Calculated properties

Calculations on Ni2Mo3O8 (P63mc) with HSE06 (remark: doubtful: a label or description may not fit the structure that was computed) yield a magnetization M of 0.31 μ_B/atom.
With OFR2, we obtain for CoAu2In2 (P3m1) a magnetization M of 0.24 μ_B/atom.
Calculations on BaMn4InO7 (F-43m) with PBEsol yield a magnetization M of 1.31 μ_B/atom.
Calculations on Ca2MnO3 (Immm) with optB88-vdW+U yield a magnetization M of 0.00 μ_B/atom.
With r2SCAN, we obtain for MoGaF6 (Fm-3m) a magnetization M of 0.38 μ_B/atom.
In experiments on unstrained CoFeGaMn (F-43m), the saturation moment per atom is 0.8025 μB (5 K, SQUID magnetometry). With r2SCAN, we obtain for quaternary Heusler CoFeGaMn ((001) plane strained biaxially by -0.75%) a magnetization M of 1.71 μ_B/atom.
With PBEsol+SOC, we obtain for tetragonal Ge2Rh2U (I4/mmm) a magnetization M of 0.00 μ_B/atom.
Calculations on TlNiRhCl6 (P-31m) with M05-2X yield a magnetization M of 0.22 μ_B/atom.
Calculations on rhombohedral AgCo (R-3m) (under 6 GPa pressure) with PBEsol yield a magnetization M of 0.83 μ_B/atom.
With PBEsol, we obtain for CuCo5Ge3 (P63/mcm) a magnetization M of 0.21 μ_B/atom.
With PBE, we obtain for orthorhombic Ga4Nb3Sn2V2 (Pmmn) a magnetization M of 0.00 μ_B/atom.
With PBEsol, we obtain for trigonal Co6RhRu3 (P3m1) (under uniaxial strain of +4.5% in the [1-100] direction) a magnetization M of 0.78 μ_B/atom.